## tetragonal La₂FeCoSi₂ (space group P-4m2), -0.75% equibiaxial strain in (001)
PBEsol results
remark: doubtful: the average over energy may be far from the value at the Fermi level itself, and can even change the other way
density of states within about 0.2 eV of the Fermi level: 0.481 states/eV per atom

## cubic Ba₂ZrSnO₆ (space group Fm-3m), [111] axis strained uniaxially by +0.75%
RPBE results
calculated smallest direct gap: 3.773 eV
measured: unstrained BaZr0.5Sn0.5O3 (alloy, Pm-3m): band gap = 4.2 eV (UV-vis diffuse reflectance at room temperature)

## monoclinic Pb₂Se₂VO₈Cl (space group P2₁), shear strain of +0.75% between the [010] and [100] directions
PBEsol results
energy relative to the unstrained cell: 0.084 meV/atom
shear stress: 0.229 GPa

## tetragonal NiO (space group P4₂/mmc)
rigid-ion Morse (force field) results
volume: 12 Å³/atom
measured: NiO (Fm-3m): volume = 9.11 Å³/atom (diffraction)

## AlAs, [001] axis strained uniaxially by -1.2%
PBE0@PBE results
calculated smallest direct gap: 3.181 eV
measured: unstrained AlAs (F-43m): smallest direct gap = 3.02 eV (300 K)

## Ga3AlP4 (space group R3m)
MACE-MPA-0+D3(BJ) (machine-learned potential) results
volume: 20 Å³/atom

## GeTiO3 (space group R-3), -3% biaxial strain in the (0001) plane
rev-vdW-DF2 results
lattice constant a: 4.860 Å
lattice constant c: 20.02 Å
density: 4.099 g/cm³
mean distance to the nearest neighbour: 1.901 Å
shortest distance from O to its first shell of neighbours: 1.890 Å
longest distance from O to its first shell of neighbours: 2.008 Å

## PbZrO3 (space group Amm2), +1.12% shear strain between [001] and [010]
PBE results
mean distance to the nearest neighbour: 2.112 Å
shortest distance from Pb to its first shell of neighbours: 2.382 Å
longest distance from Pb to its first shell of neighbours: 2.686 Å

## trigonal MnH₂O₂ (space group P-3m1), keeping the MgH₂O₂ lattice
r²SCAN+rVV10 results
mean distance to the nearest neighbour: 1.201 Å
mean distance from the Mn site to its 6 nearest neighbours: 2.133 Å

## hexagonal NiAl (space group P6₃/mmc)
PBEsol results
resistivity times mean free path, ρλ (along c): 6.869 10⁻¹⁶ Ω m²

## rhombohedral Bi₂RuAlO₆ (space group R-3)
PBEsol results
volume: 11 Å³/atom

## SnSiGe2 (space group P3m1), +1.5% uniaxial strain along [11-20]
LDA+SOC results
density of states within about 0.2 eV of the Fermi level: 0.066 states/eV per atom

## BaH2 (space group Pnma)
PBEsol results
hole mass (harmonic mean over directions): 1.024 m_e

## trigonal Ge₂SbAlTe₅ (space group P3m1), P3m1 ordering, 20% unlike pairs
rev-vdW-DF2 results
lattice constant a: 4.185 Å
lattice constant c: 16.86 Å
density: 6.053 g/cm³
mean distance to the nearest neighbour: 2.911 Å

## rhombohedral Na₂TaNbO₆ (space group R3), [0001] axis strained uniaxially by -0.5%
PBE results
remark: doubtful
hole mass (harmonic mean over directions): 3.579 m_e

## orthorhombic In₂Ga₂SeTe₃ (space group Fmm2), -1.5% equibiaxial strain in (001)
PET-OMAD-S+D3(BJ) (machine-learned potential) results
volume: 25 Å³/atom